Task: estimate the r2SCAN shifted to the HSE06 gap result for KGdO2 (P63/mmc).
Answer: long-wavelength refractive index 1.84, electronic part of the relative permittivity (εel) 3.40, optical constant n at 589 nm 1.88, optical anisotropy Δn in the long-wavelength limit 0.084, 589 nm birefringence 0.092 and Abbe number Vd 39

Task: estimate the r2SCAN shifted to the HSE06 gap result for KNa2AsO4 (Pmn21).
Answer: long-wavelength refractive index 1.56, electronic part of the relative permittivity (εel) 2.44, optical constant n at 589 nm 1.58, optical anisotropy Δn in the long-wavelength limit 0.005, 589 nm birefringence 0.005 and Abbe number Vd 51

Q: What does r2SCAN+rVV10 shifted to the HSE06 gap give for Li2ScBr5 (Cm)?
A: The long-wavelength refractive index is 1.71, the electronic part of the relative permittivity (εel) is 2.93, the optical constant n at 589 nm is 1.75, the optical anisotropy Δn in the long-wavelength limit is 0.040, the 589 nm birefringence is 0.045 and the Abbe number Vd is 26.

Task: estimate the r2SCAN+rVV10 shifted to the HSE06 gap result for BSe (R3m).
Answer: long-wavelength refractive index 2.55, electronic part of the relative permittivity (εel) 6.48, optical constant n at 589 nm 2.65, optical anisotropy Δn in the long-wavelength limit 0.407, 589 nm birefringence 0.451 and Abbe number Vd 21

Task: estimate the r2SCAN+U shifted to the HSE06 gap result for Ba3Fe2O5Br2 (I213).
Answer: long-wavelength refractive index 1.87, electronic part of the relative permittivity (εel) 3.50, optical constant n at 589 nm 1.91, Abbe number Vd 29, direct optical absorption onset E_onset at 1 μm⁻¹ 4.50 eV and calculated optical absorption onset relative to Eg 0.02 eV

Q: What does r2SCAN+rVV10 shifted to the HSE06 gap give for C13H13NO3 (P-1)?
A: The long-wavelength refractive index is 1.79, the electronic part of the relative permittivity (εel) is 3.19, the optical constant n at 589 nm is 1.84, the optical anisotropy Δn in the long-wavelength limit is 0.421, the 589 nm birefringence is 0.497 and the Abbe number Vd is 17.

Q: What does r2SCAN+rVV10 shifted to the HSE06 gap give for KC6OF5·2H2O (C2/c)?
A: The long-wavelength refractive index is 1.61, the electronic part of the relative permittivity (εel) is 2.59, the optical constant n at 589 nm is 1.64, the optical anisotropy Δn in the long-wavelength limit is 0.300, the 589 nm birefringence is 0.335 and the Abbe number Vd is 28.

Task: estimate the r2SCAN shifted to the HSE06 gap + spin-orbit coupling result for BiCdSe2Br (C2/m).
Answer: long-wavelength refractive index 3.10, electronic part of the relative permittivity (εel) 9.64, optical constant n at 589 nm 4.13, optical anisotropy Δn in the long-wavelength limit 0.460, 589 nm birefringence 1.324 and direct optical absorption onset E_onset at 1 μm⁻¹ 1.96 eV

Task: estimate the r2SCAN+rVV10 shifted to the HSE06 gap result for C6H5O3PSn (Cc).
Answer: long-wavelength refractive index 1.82, electronic part of the relative permittivity (εel) 3.33, optical constant n at 589 nm 1.87, optical anisotropy Δn in the long-wavelength limit 0.156, 589 nm birefringence 0.173 and Abbe number Vd 24

Q: What does r2SCAN+rVV10 shifted to the HSE06 gap give for YScH2Br4 (P-6m2)?
A: The long-wavelength refractive index is 2.16, the electronic part of the relative permittivity (εel) is 4.68, the optical constant n at 589 nm is 2.25, the optical anisotropy Δn in the long-wavelength limit is 0.105, the 589 nm birefringence is 0.139 and the Abbe number Vd is 18.

Task: estimate the r2SCAN shifted to the HSE06 gap + spin-orbit coupling result for TlTaSe3 (Pnma).
Answer: long-wavelength refractive index 3.80, electronic part of the relative permittivity (εel) 14.4, optical constant n at 589 nm 3.65, optical anisotropy Δn in the long-wavelength limit 1.029, 589 nm birefringence 1.072 and direct optical absorption onset E_onset at 1 μm⁻¹ 0.72 eV

Q: What does r2SCAN shifted to the HSE06 gap give for Cu2FeSnSe4 (I-42m)?
A: The long-wavelength refractive index is 3.34, the electronic part of the relative permittivity (εel) is 11.1, the optical constant n at 589 nm is 3.25, the optical anisotropy Δn in the long-wavelength limit is 0.115, the 589 nm birefringence is 0.979 and the direct optical absorption onset E_onset at 1 μm⁻¹ is 1.07 eV.

Q: What does r2SCAN shifted to the HSE06 gap give for GeO2 (I4/m)?
A: The long-wavelength refractive index is 1.79, the electronic part of the relative permittivity (εel) is 3.21, the optical constant n at 589 nm is 1.81, the optical anisotropy Δn in the long-wavelength limit is 0.068, the 589 nm birefringence is 0.068 and the Abbe number Vd is 55.
In experiments on GeO2 (P42/mnm), the electronic permittivity is 4.4 (along c). In experiments on GeO2 (amorphous), the refractive index is 1.607 (at 589 nm). In experiments on GeO2 (hexagonal, P3121), the size of the birefringence is 0.04.

Q: What does r2SCAN+rVV10 shifted to the HSE06 gap give for InS (P63/mmc)?
A: The long-wavelength refractive index is 2.57, the electronic part of the relative permittivity (εel) is 6.63, the optical constant n at 589 nm is 2.79, the optical anisotropy Δn in the long-wavelength limit is 0.128, the 589 nm birefringence is 0.211 and the direct optical absorption onset E_onset at 1 μm⁻¹ is 1.72 eV.

Task: estimate the r2SCAN+rVV10 shifted to the HSE06 gap result for ZnCl2 (P42/nmc).
Answer: long-wavelength refractive index 1.77, electronic part of the relative permittivity (εel) 3.12, optical constant n at 589 nm 1.79, optical anisotropy Δn in the long-wavelength limit 0.000, 589 nm birefringence 0.001 and Abbe number Vd 43
As measured, ZnCl2 (α, I-42d) has a refractive index of 1.687 (at 589 nm, lower of two principal indices).

Task: estimate the r2SCAN shifted to the HSE06 gap result for RbNdO2 (R-3m).
Answer: long-wavelength refractive index 1.86, electronic part of the relative permittivity (εel) 3.45, optical constant n at 589 nm 1.89, optical anisotropy Δn in the long-wavelength limit 0.081, 589 nm birefringence 0.089 and Abbe number Vd 36

Q: What does r2SCAN shifted to the HSE06 gap give for MgAlIO6 (P-31c)?
A: The long-wavelength refractive index is 1.81, the electronic part of the relative permittivity (εel) is 3.27, the optical constant n at 589 nm is 1.83, the optical anisotropy Δn in the long-wavelength limit is 0.071, the 589 nm birefringence is 0.075 and the Abbe number Vd is 49.

Task: estimate the r2SCAN shifted to the HSE06 gap result for Pb5V3O12Cl (P63/m).
Answer: long-wavelength refractive index 2.21, electronic part of the relative permittivity (εel) 4.87, optical constant n at 589 nm 2.29, optical anisotropy Δn in the long-wavelength limit 0.013, 589 nm birefringence 0.022 and Abbe number Vd 21
Experimentally, Pb5V3O12Cl (P63/m) has a refractive index of 2.34 (vanadinite, at 589 nm, mean index) and a size of the birefringence of 0.066 (vanadinite, at 589 nm, uniaxial negative).

Task: estimate the r2SCAN shifted to the HSE06 gap result for CaHf(PO4)2 (C2/m).
Answer: long-wavelength refractive index 1.68, electronic part of the relative permittivity (εel) 2.82, optical constant n at 589 nm 1.70, optical anisotropy Δn in the long-wavelength limit 0.041, 589 nm birefringence 0.044 and Abbe number Vd 63

Q: What does r2SCAN+rVV10 shifted to the HSE06 gap give for Li3Ce3PaSe8 (R-3m)?
A: The long-wavelength refractive index is 2.42, the electronic part of the relative permittivity (εel) is 5.84, the optical constant n at 589 nm is 2.53, the optical anisotropy Δn in the long-wavelength limit is 0.156, the 589 nm birefringence is 0.141 and the direct optical absorption onset E_onset at 1 μm⁻¹ is 1.73 eV.

Task: estimate the r2SCAN+rVV10 shifted to the HSE06 gap result for PSeS3 (P21/c).
Answer: long-wavelength refractive index 2.43, electronic part of the relative permittivity (εel) 5.90, optical constant n at 589 nm 2.62, optical anisotropy Δn in the long-wavelength limit 0.341, 589 nm birefringence 0.437 and direct optical absorption onset E_onset at 1 μm⁻¹ 2.75 eV

Q: What does r2SCAN shifted to the HSE06 gap give for Sr2PdNpO6 (C2/m)?
A: The long-wavelength refractive index is 2.19, the electronic part of the relative permittivity (εel) is 4.81, the optical constant n at 589 nm is 2.30, the optical anisotropy Δn in the long-wavelength limit is 0.157, the 589 nm birefringence is 0.221 and the direct optical absorption onset E_onset at 1 μm⁻¹ is 2.96 eV.

Q: What does r2SCAN+U shifted to the HSE06 gap give for TbNi(SO4)(OH)3 (P212121)?
A: The long-wavelength refractive index is 1.68, the electronic part of the relative permittivity (εel) is 2.83, the optical constant n at 589 nm is 1.70, the optical anisotropy Δn in the long-wavelength limit is 0.010, the 589 nm birefringence is 0.011 and the Abbe number Vd is 65.

Task: estimate the r2SCAN shifted to the HSE06 gap result for RbNaTlF3 (P21/m).
Answer: long-wavelength refractive index 1.65, electronic part of the relative permittivity (εel) 2.74, optical constant n at 589 nm 1.70, optical anisotropy Δn in the long-wavelength limit 0.130, 589 nm birefringence 0.185 and Abbe number Vd 17

Q: What does r2SCAN+rVV10 shifted to the HSE06 gap give for CsKPdS2 (Imm2)?
A: The long-wavelength refractive index is 2.29, the electronic part of the relative permittivity (εel) is 5.25, the optical constant n at 589 nm is 2.47, the optical anisotropy Δn in the long-wavelength limit is 0.585, the 589 nm birefringence is 0.804 and the direct optical absorption onset E_onset at 1 μm⁻¹ is 2.88 eV.

Task: estimate the r2SCAN shifted to the HSE06 gap result for Rb2PbUO6 (Fm-3m).
Answer: long-wavelength refractive index 2.23, electronic part of the relative permittivity (εel) 4.96, optical constant n at 589 nm 2.37, Abbe number Vd 9.3, direct optical absorption onset E_onset at 1 μm⁻¹ 2.95 eV and calculated optical absorption onset relative to Eg 0.03 eV

Task: estimate the r2SCAN+rVV10 shifted to the HSE06 gap result for Rb4P2S6 (P21/c).
Answer: long-wavelength refractive index 1.94, electronic part of the relative permittivity (εel) 3.77, optical constant n at 589 nm 2.00, optical anisotropy Δn in the long-wavelength limit 0.063, 589 nm birefringence 0.068 and Abbe number Vd 21

Q: What does r2SCAN shifted to the HSE06 gap give for CsOsF8 (P4/nmm)?
A: The long-wavelength refractive index is 1.68, the electronic part of the relative permittivity (εel) is 2.84, the optical constant n at 589 nm is 1.72, the optical anisotropy Δn in the long-wavelength limit is 0.037, the 589 nm birefringence is 0.027 and the Abbe number Vd is 24.

Task: estimate the r2SCAN shifted to the HSE06 gap result for Sr2Pb2HoCu3O8 (P21/c).
Answer: long-wavelength refractive index 2.39, electronic part of the relative permittivity (εel) 5.69, optical constant n at 589 nm 2.61, optical anisotropy Δn in the long-wavelength limit 0.143, 589 nm birefringence 0.245 and direct optical absorption onset E_onset at 1 μm⁻¹ 2.45 eV

Task: estimate the r2SCAN shifted to the HSE06 gap result for Y3BiRu4O14 (R-3m).
Answer: long-wavelength refractive index 2.88, electronic part of the relative permittivity (εel) 8.29, optical constant n at 589 nm 2.63, optical anisotropy Δn in the long-wavelength limit 0.309, 589 nm birefringence 0.078 and direct optical absorption onset E_onset at 1 μm⁻¹ 1.66 eV

Task: estimate the r2SCAN+rVV10 shifted to the HSE06 gap result for Sr3Sb2Te2S4 (R-3m).
Answer: long-wavelength refractive index 3.16, electronic part of the relative permittivity (εel) 10.0, optical constant n at 589 nm 3.98, optical anisotropy Δn in the long-wavelength limit 0.224, 589 nm birefringence 0.724 and direct optical absorption onset E_onset at 1 μm⁻¹ 1.60 eV

Task: estimate the r2SCAN shifted to the HSE06 gap result for tridymite-type AlPO4 (P63mc).
Answer: long-wavelength refractive index 1.39, electronic part of the relative permittivity (εel) 1.94, optical constant n at 589 nm 1.40, optical anisotropy Δn in the long-wavelength limit 0.000, 589 nm birefringence 0.000 and Abbe number Vd 86
As measured, AlPO4 (P3221) has an electronic permittivity of 2.35 (along c, optical value quoted from Weber's handbook). As measured, AlPO4 (berlinite) has a refractive index of 1.529 (at 589 nm, single tabulated index).